Calculated properties

| compound | space group | expt. | functional | remark | highest Γ-point phonon frequency [cm⁻¹] |
|---|---|---|---|---|---|
| Ag3FeF7 | Cmmm, orthorhombic | - | r2SCAN+U | has imaginary modes; without LO-TO splitting | 510 |
| Ba3Al2N4 | C2/c, monoclinic | - | DFT-r2SCAN | without LO-TO splitting | 705 |
| Ni3FeSe4 | P-43m, cubic | - | DFT-r2SCAN | has imaginary modes; without LO-TO splitting | 292 |
| Ca2PN3 | Cmce, orthorhombic | - | DFT-r2SCAN | without LO-TO splitting | 1106 |
| MgBeTe2 | Pmn2_1, orthorhombic | - | r2SCAN+rVV10 | without LO-TO splitting | 474 |
| Sr4Mn3O10 | Cmce, orthorhombic | - | r2SCAN+U | without LO-TO splitting | 838 |
| Mg6TiO8 | Fm-3m, cubic | - | DFT-r2SCAN | without LO-TO splitting | 671 |
| FeTa2F12 | P-1 | - | r2SCAN+U+rVV10 | without LO-TO splitting | 734 |
| NaSi | C2/c, monoclinic | highest zone-centre phonon = 480 cm⁻¹ (powder, Raman at ambient conditions) | DFT-r2SCAN | without LO-TO splitting | 504 |
| HgCdAsBr | Pmma, orthorhombic | - | r2SCAN+rVV10 | without LO-TO splitting | 246 |
| 4H-AlN | - | AlN (F-43m): highest zone-centre phonon = 646 cm⁻¹ (film, infrared spectroscopic ellipsometry) | DFT-r2SCAN | without LO-TO splitting | 853 |
| BiTeSe | C2/m | - | r2SCAN+rVV10 | without LO-TO splitting | 179 |
| AgInSe2 | R-3m, rhombohedral | AgInSe2 (I-42d): highest zone-centre phonon = 219 cm⁻¹ (single crystal, polarised far-infrared reflectivity at room temperature) | DFT-r2SCAN | without LO-TO splitting | 175 |
| omega-Ti | - | - | DFT-r2SCAN | without LO-TO splitting | 232 |
| RbSn2(PO4)3 | R-3, rhombohedral | - | DFT-r2SCAN | without LO-TO splitting | 1207 |
| KNaC2 | Pnma, orthorhombic | - | DFT-r2SCAN | without LO-TO splitting | 1891 |